According to revPBE, rock-salt CaTe [Fm-3m] has an electron band mass of 0.35 m_e.
According to LDA, the calcium magnesium antimonide CaMg2Sb2 [P-3m1, #164] has an electron band mass of 0.29 m_e.
According to PBEsol, rock-salt BaTe (-1.5% uniaxial strain along [110]) (remark: doubtful) has an electron band mass of 0.35 m_e.
At the PBE level, TiSiC2 [P-4m2, #115] shows an electron band mass of 0.51 m_e.
According to r2SCAN, bromellite (BeO) has an electron band mass of 0.58 m_e.
At the AM05 level, wurtzite AlN [P6_3mc, #186] (-2.25% biaxial strain in the (0001) plane) shows an electron band mass of 0.31 m_e.
According to PBE, antifluorite Rb2Te [Fm-3m, #225] has an electron band mass of 0.30 m_e.
At the PBEsol level, Ba2PCl [R-3m, #166] shows an electron band mass of 0.46 m_e.
According to LDA (VWN), the lithium barium arsenide LiBaAs [P-6m2, #187] (at 0.5 GPa) has an electron band mass of 0.12 m_e.
At the PBE level, ordered Cs0.75K0.25F [Pm-3m, #221] shows an electron band mass of 0.47 m_e.
At the PBEsol level, Li2CN2 [I4/mmm, #139] shows an electron band mass of 0.74 m_e.
At the PBEsol level, cubic diamond (C) (+1.6% biaxial strain in the (001) plane) shows an electron band mass of 0.40 m_e. In experiments on unstrained C (diamond, Fd-3m), the electron mass is 0.386 m_e (single crystal, conductivity, time-resolved cyclotron resonance).
At the rSCAN level, CuAu-ordered InGaP2 [P-4m2] (-2% biaxial strain in the (001) plane) shows an electron band mass of 0.11 m_e. In the lab, InGaP2 (alloy, F-43m) shows an electron mass of 0.092 m_e (film, optically detected cyclotron resonance).
According to BLYP, ordered Cd0.5Zn0.5S [P-4m2, #115] has an electron band mass of 0.13 m_e.
According to PBE, ordered In0.5Al0.5N [Pmc2_1, #26] (on the lattice of GaAlN2) has an electron band mass of 0.28 m_e.
According to PBEsol+D3, HgZn2SSe2 [I-4m2, #119] has an electron band mass of 0.07 m_e.